{"formula": "3R graphite (carbon)", "lab value": "C (Fd-3m): linear thermal expansion coefficient 1 10⁻⁶/K (293 K, selected literature value); C (diamond, Fd-3m): Grüneisen parameter 1.1 (298 K, from expansion)", "xc": "r²SCAN+rVV10, quasi-harmonic to first order", "linear thermal expansivity α averaged from 300 K to 1000 K using the r2SCAN meta-GGA [ppm/°C]": 9.7, "r2SCAN thermal pressure coefficient at 300 K [MPa/K]": 0.85, "thermodynamic Gruneisen parameter γth at T = 300 K from the r2SCAN meta-GGA": 0.53, "mean linear thermal expansion coefficient at 300 K from r2SCAN [ppm/°C]": 8.3}